Calculated properties

monoclinic TaNbCSe2 (Cm) was studied in HSE06+D3(BJ), where its volume equals 16.2 Å³ per atom.

KInTe2 (I4/mcm) was studied in DFT-HSE06, where its volume equals 35.4 Å³ per atom. Experimentally, KInTe2 (I4/mcm) has a volume of 33.53 Å³/atom (diffraction).

Within PET-OMat-S+D3(BJ) (machine-learned potential), rhombohedral TeSe2 (R-3m) is found to have a volume of 27.1 Å³ per atom.

Within DFT-PBEsol, monoclinic Hf3TiCrN4 (Cm) is found to have a volume of 11.3 Å³ per atom.

Within DFT-r2SCAN, monoclinic ordered Hf0.5Ti0.5Zr4In (C2/m) is found to have a volume of 22.2 Å³ per atom.

tetragonal CaFePN (P4/nmm) was studied in MACE-MPA-0 (machine-learned potential), where its volume equals 13.1 Å³ per atom.

cubic Co3CuO (Pm-3m) was studied in SevenNet-0 (machine-learned potential), where its volume equals 11.1 Å³ per atom.

Within DFT-r2SCAN, Ba2MgAsSb (Cmc21) is found to have a volume of 35.5 Å³ per atom.

Within DFT-PBEsol, Ta6CrRu (I4/mmm) is found to have a volume of 16.3 Å³ per atom.

Within DFT-PBEsol, trigonal Ba3Bi2S8 (P-3m1) is found to have a volume of 28.3 Å³ per atom.

Within DFT-HSE06, orthorhombic CaPdP (Pmc21) is found to have a volume of 19.8 Å³ per atom.

Within DFT-PBEsol, Ba4Ag8SnBiAs6 (I-42m) is found to have a volume of 23.5 Å³ per atom.

orthorhombic TeO2 (tellurium dioxide) (Fdd2) was studied in r²SCAN+rVV10, where its volume equals 15.4 Å³ per atom. As measured, TeO2 (P41212) has a volume of 14.70 Å³/atom (diffraction).

orthorhombic HfTiNiSi2 (Pmc21) was studied in DFT-r2SCAN, where its volume equals 14.6 Å³ per atom.

Within MACE-MPA-0 (machine-learned potential), orthorhombic ZrVCuAgGa4 (Pmm2) is found to have a volume of 16.5 Å³ per atom.

Within EAM (force field), tetragonal TiTa (P4/nmm) is found to have a volume of 17.9 Å³ per atom.

Within PET-MAD-S 1.6 (machine-learned potential), hexagonal Nb2RhAl3 (P63/mmc) is found to have a volume of 15.4 Å³ per atom.

Within PET-OMat-S (machine-learned potential), tetragonal Tl2TeCl4I2 (I4/m) is found to have a volume of 36.3 Å³ per atom.

SrTe2 (I4/mcm) was studied in DFT-r2SCAN, where its volume equals 35.2 Å³ per atom.

Within DFT-r2SCAN, hexagonal KLaCdF6 (P-6) is found to have a volume of 14.1 Å³ per atom.

Within MACE-MPA-0 (machine-learned potential), rhombohedral Fe2Co2Ge (R-3m) is found to have a volume of 11.8 Å³ per atom.

PtNi5 (P4/mmm) was studied in MEAM (force field), where its volume equals 11.8 Å³ per atom.

Within DFT-HSE06, monoclinic SrYAuS3 (P21/m) is found to have a volume of 23.5 Å³ per atom.

Within DFT-PBEsol, tetragonal V2Pt3Zn (P4/mmm) is found to have a volume of 13.8 Å³ per atom.

Within MACE-MPA-0 (machine-learned potential), tetragonal TiVMoCo (P4mm) is found to have a volume of 13.9 Å³ per atom.

Within DFT-PBEsol, Sc6RuTeSe (P-6) is found to have a volume of 20.3 Å³ per atom.

Within DFT-r2SCAN, tetragonal Ti4NO (I41md) is found to have a volume of 12.2 Å³ per atom.

Ga2AlAsP2 (C2221) was studied in DFT-r2SCAN, where its volume equals 21.1 Å³ per atom.

monoclinic CdHgGeTe4 (C2) was studied in DFT-PBEsol, where its volume equals 33.6 Å³ per atom.

Within Stillinger-Weber (force field), orthorhombic ordered Cd0.5Hg0.5Te (Pmn21) is found to have a volume of 36.6 Å³ per atom.

Within DFT-r2SCAN, Cu2CdSiTe4 (Aem2) is found to have a volume of 28.3 Å³ per atom.

trigonal ordered Ga0.5Al0.5P0.75As0.25 (P3m1) was studied in DFT-r2SCAN, where its volume equals 21.0 Å³ per atom.